DFT results

Within r2SCAN+D3(BJ)+SOC, the point defect P_S (next to 3 W) in Nb1 S2 Se2 W1 (P3m1, no. 156) (substitution level 1/8) is found to have a density of electronic states g(E) within roughly 0.4 eV on either side of the Fermi level of 0.461 states/eV per atom.

As measured, unstrained LiCl (Fm-3m) has a band gap of 9.5 eV (approximate, exciton absorption not clearly separated, optical absorption). LiCl (Immm) (under +1.6% of biaxial strain in the (110) plane) was studied in PBE0@PBE, where its calculated largest energy gap near the Fermi level equals 8.439 eV and its calculated energy separation between the highest filled and lowest empty states equals 8.439 eV.

Within r2SCAN, the point defect Zn_Ge in Ge1 Si1 Ti2 (P2/m, no. 10) (+1.5% biaxial strain in the (001) plane (indexed on the ordered cell), 1 in 6) is found to have a density of electronic states g(E) within roughly 0.4 eV on either side of the Fermi level of 0.559 states/eV per atom.

A (11-20)-oriented surface of Al2 As5 Ga1 In2 (R3m, no. 160) (6.2 Å thick film) was studied in PBEsol, where its ionization potential (IP) equals 5.14 eV.

As measured, Cd4HgTe5 (alloy, F-43m) has a band gap of 1.05 eV (300 K, optical transmission). Within PBE0@PBE, Cd4HgTe5 (I-4) is found to have a calculated electronic band gap of 1.77 eV.

Within PBE, Cd1 Mg8 O10 Zn1 (P2/m, no. 10) is found to have an average bond length from Cd to its 6 closest atoms of 2.302 Å and an average bond length from Zn to its 6 closest atoms of 2.219 Å.

Ag1 Cs5 S1 Se2 (Cm, no. 8) was studied in PBE, where its mean Se NN distance equals 2.693 Å and its mean S NN distance equals 2.522 Å.

The neutral point defect V_S in Hf2 S1 Se1 Te2 (P3m1, no. 156) (24-atom supercell) was studied in rev-vdW-DF2, where its average outward relaxation of the first-neighbor shell around the defect equals 0.051 Å and its maximum change in position of a host atom equals 0.052 Å.

The point defect Au_Zn in Ba2 O6 Te1 Zn1 (Fm-3m, no. 225) (substitution level 1/4) was studied in PBEsol (remark: doubtful), where its net spin magnetisation per cell equals 0.481 μB and its maximum local spin moment equals 0.237 μB.

Within PBE+D3(BJ), C substituting for N in Zn2NCl (P3m1) (under +2% of biaxial strain in the (0001) plane (on the ordered crystal's own axes), 11.1% C) (remark: doubtful: the moment doesn't fit the electron count, so bands are partly filled on this k-mesh) is found to have a net spin magnetisation per cell of 0.556 μB and a maximum local spin moment of 0.089 μB.

Within vdW-DF-C09, a 2D sheet of CdI2-type PtSe2 (3L) is found to have an electron affinity (EA) of 4.94 eV.

Sn2ZrTiO6 (R3m) was studied in MACE-MPA-0 (machine-learned potential), where its bulk modulus B equals 97 GPa.

The (100) surface of AgAl5 (C2/m) (7.0 Å film) was studied in PBEsol, where its specific surface energy equals 0.95 J/m2.

Within PBE+D3, a (11-20)-oriented surface of La1 O2 Rb1 (R-3m, no. 166) (7.5 Å thick film) is found to have an ionization potential (IP) of 3.15 eV.

Within PET-OMat-S+D3(BJ) (machine-learned potential), a 2D sheet of O4 Pb1 Sn3 (Amm2, no. 38) (1-layer-thick film) is found to have a cleaving energy of 0.50 J/m2.

The neutral point defect Cu_i in Ba3 Hf1 O9 Ti2 (Cmm2, no. 35) (30-atom supercell) was studied in PBEsol, where its maximum change in position of a host atom equals 0.488 Å.